Calculations on orthorhombic TiNiSi with PBEsol yield a volume of 13 Å³/atom. Measurements on it find a volume of 13.19 Å³/atom (diffraction). With HSE06, we obtain for B$_6$N$_3$AsP$_2$ (P31m) a calculated energy gap of 1.2 eV. Calculations on a (100) film of Cu2Sb (about 8 Å thick, with Au for the outermost Cu) with PBE yield a density of states within about 0.2 eV of the Fermi energy of 0.323 states/eV per atom. With r2SCAN, we obtain for a (11$\bar{2}$0)-oriented ordered HgS$_{0.2}$Se$_{0.8}$ surface (R3m) (4.3 Å film) (remark: doubtful: it includes the strain energy of another functional's geometry) a surface energy of 0.1 J/m2. With MACE-MPA-0 (machine-learned potential), we obtain for Ag substituting for Cu in Ba2LaCu2TaO8 (P4/mmm) (1 in 4) a substitution energy of 1.1 eV. Calculations on a (11$\bar{2}$0)-oriented YScInN$_3$ surface (P3m1) (5.0 Å film) with PBE yield an EA of 3.2 eV. With LDA, we obtain for InBP$_2$ (R3m) a density of states within about 0.2 eV of the Fermi energy of 0.101 states/eV per atom. With PET-OMat-S (machine-learned potential), we obtain for a neutral C vacancy (site 6 of 6) in TaSiC2 (P3m1) (36-atom cell, from the pure elements) a formation energy of 1.0 eV. With LDA, we obtain for a (100)-oriented LaRhGe$_3$ surface (I4mm) (8.8 Å film) a workfunction of 4.3 eV. Calculations on the neutral molybdenum self-interstitial in MoReS$_2$Se$_2$ (P1) (24-atom cell) with PBE+D3(BJ) (remark: doubtful: the cells may differ in a second way, such as a distortion that only some of them made, so their differences needn't come from the stated change) yield a maximum change in position of a host atom of 1.081 Å. With HSE06@PBE, we obtain for a 2D sheet of CdGeI$_4$ (Pm) (3 layers) an E$_{vac}$ − E$_{VBM}$ of 6.2 eV. With PBEsol, we obtain for a (010)-oriented TaVO$_5$ surface (P2$_1$/m) (7.4 Å film) a calculated energy gap of 1.7 eV.